Simulation summary

[DFT (PBE)] TiMn2 Laves phase, under biaxial strain of +2.4% in the (0001) plane: density of states N(E) averaged over approximately E_F ± 0.4 eV = 1.303 states/eV per atom, electron spin polarization in an energy window around E_F = 17.00 %, energy difference ΔE with respect to the unstrained lattice = 13.82 meV atom⁻¹, mean biaxial stress (tension positive) = 6.953 GPa
[DFT (PBEsol)] rock salt caesium fluoride in No. 225: average volume per atom = 26.7 Å^3/atom; vs experimental value: volume = 27.11 Å³/atom (diffraction)
[GW (G0W0@PBE)] AgHF2 (silver hydrogen difluoride) in No. 166: computed E_g^dir = 4.812 eV
[DFT (PBE)] Mo2Ru5Co in Amm2: unit-cell parameter a = 4.307 Å, cell parameter along the b axis = 5.447 Å, lattice constant c = 9.425 Å, mass per unit volume = 11.36 g cm⁻³, average nearest-neighbor distance ⟨d_NN⟩ = 2.656 Å, shortest center-to-vertex distance in the Ru coordination polyhedron = 2.639 Å
[LDA+U] NiClI, two-dimensional (2D) nanosheet, +0.5% in-plane biaxial strain (remark: doubtful): electron affinity (EA) = 5.53 eV
[DFT (PBE)] cubic Ba2BiTaO6, uniaxially strained by +2% along [001]: computed E_g^dir = 2.665 eV; vs experimental value: Ba2BiTaO6 (R-3): band gap = 3.2 eV (film, 40 nm, optical absorption)
[PBE+D3(BJ)] portlandite CaH2O2, under biaxial strain of -1.5% in the (0001) plane: ε_⊥ (normal to the (0001) plane) = 0.746 %
[r2SCAN meta-GGA] Re2Cr in P-3m1, +2.4% biaxial strain in the (10-10) plane: computed energy band gap = 0.00 eV
[HSE06@PBE] AlPO4 in P63mc, -2.4% biaxial strain in the (0001) plane: computed energy band gap = 7.01 eV; vs experimental value: unstrained AlPO4 (phase not stated): optical gap = 8.1 eV
[PW91] SrPbTi2O6 in No. 225: min. optical phonon freq. at Γ (imag. as negative) = -122.1 1/cm
[DFT (PBE)] MgCdZnS3 in No. 156, under biaxial strain of -1.2% in the (0001) plane: unit-cell parameter a = 3.970 Å, lattice constant c = 19.96 Å, mass per unit volume = 3.637 g cm⁻³, average nearest-neighbor distance ⟨d_NN⟩ = 2.419 Å, shortest center-to-vertex distance in the Zn coordination polyhedron = 2.347 Å, distance from zinc to the furthest atom in its first coordination sphere = 2.412 Å
[DFT (PBEsol)] MnP-type CrP in Pnma: unit-cell parameter a = 5.280 Å, cell parameter along the b axis = 3.018 Å, lattice constant c = 5.890 Å, mass per unit volume = 5.872 g cm⁻³, average nearest-neighbor distance ⟨d_NN⟩ = 2.283 Å, closest interatomic contact involving chromium = 2.283 Å; vs experimental value: a = 5.366, b = 3.13, c = 5.94 Å (diffraction, on the paper's own axes), density = 5.49 g/cm³ (theoretical density)
[DFT (PBEsol)] Zn3STe2 in P3m1 (remark: without LO-TO splitting): highest optical phonon frequency at Γ = 300 1/cm
[DFT (PBEsol)] TlBi in No. 221: average volume per atom = 29.3 Å^3/atom
[PBE+D3(BJ)] AgO2 in Cmcm (remark: doubtful): formation energy = 0.40 eV per atom
[DFT (PBE)] Ga4SbAs3 in R3m: mass per unit volume = 5.125 g cm⁻³, average nearest-neighbor distance ⟨d_NN⟩ = 2.510 Å, unit-cell parameter a = 4.152 Å, lattice constant c = 40.71 Å, Sb-site bond length averaged over the 4 nearest neighbours = 2.624 Å